Computed values

formula  space group  case  functional  remark  result  measured
chalcopyrite AgInS2  I-42d  P substituting for In, 1 in 8  PBEsol  -  calculated maximum gap around the Fermi energy 0.356 eV; calculated HOMO-LUMO gap 0.356 eV  undoped AgInS2 (chalcopyrite, I-42d): band gap = 1.87 eV (direct)
GaAl6NP6  Cm  Mg substituting for Al (site 2 of 6), 1 in 18  LDA  -  calculated maximum gap around the Fermi energy 0.745 eV; calculated HOMO-LUMO gap 0.000 eV  -
AgGaGeSe₄  I4̄  -  B3PW91  -  calculated maximum gap around the Fermi energy 2.482 eV; calculated HOMO-LUMO gap 2.482 eV  Ag0.5Ga0.5Ge0.5Se2 (alloy, I-42d): band gap = 1.86 eV
Ga₅Al₃As₇Sb  Pm  indium incorporated on the aluminum sublattice (In(Al)) (site 1 of 3), substitution level 1/6  r2SCAN  -  calculated maximum gap around the Fermi energy 0.689 eV; calculated HOMO-LUMO gap 0.689 eV  -
ordered Cd₀.₂Zn₀.₈S  Cm  neutral interstitial cadmium (Cdᵢ), 30 atoms/cell  DD-r²SCANH  doubtful  calculated maximum gap around the Fermi energy 1.859 eV  Cd0.2Zn0.8S (alloy, F-43m): band gap = 3.25 eV (film, 190 nm, optical absorption)
SrBi₂O₄  C2/m  arsenic incorporated on the oxygen sublattice (As(O)) (site 3 of 4), substitution level 1/16  rVV10  -  calculated maximum gap around the Fermi energy 0.918 eV; calculated HOMO-LUMO gap 0.109 eV  -
ordered ZnS₀.₆₂₅Te₀.₃₇₅  P3m1  mercury incorporated on the zinc sublattice (Hg(Zn)) (site 6 of 8), substitution level 1/32  HSE06  -  calculated maximum gap around the Fermi energy 1.018 eV; calculated HOMO-LUMO gap 1.018 eV  -
MgGa₂SnN₄  Pm  neutral oxygen interstitial (Oᵢ), 32 atoms/cell  HSE06  -  calculated maximum gap around the Fermi energy 2.213 eV; calculated HOMO-LUMO gap 2.213 eV  -
K₂TiS₃  C2/c  neutral vacancy on the sulfur sublattice (V(S)) (6-fold site), 24 atoms/cell  B3PW91  -  calculated maximum gap around the Fermi energy 1.903 eV; calculated HOMO-LUMO gap 1.333 eV  -
Ga₂GeO₅  Pnnm  -  TASK  -  calculated maximum gap around the Fermi energy 4.441 eV; calculated HOMO-LUMO gap 4.441 eV  -
In₃AlP₂Sb₂  Amm2  sulfur incorporated on the phosphorus sublattice (S(P)), x_S = 8.33%  r²SCAN+rVV10  -  calculated maximum gap around the Fermi energy 0.300 eV; calculated HOMO-LUMO gap 0.000 eV  -
Mg3MoN3  Cmcm  Ge substituting for N (site 2 of 2), 1 in 12  HSE06  doubtful: the cells may differ in a second way, such as a distortion that only some of them made, so their differences needn't come from the stated change  calculated maximum gap around the Fermi energy 0.584 eV  -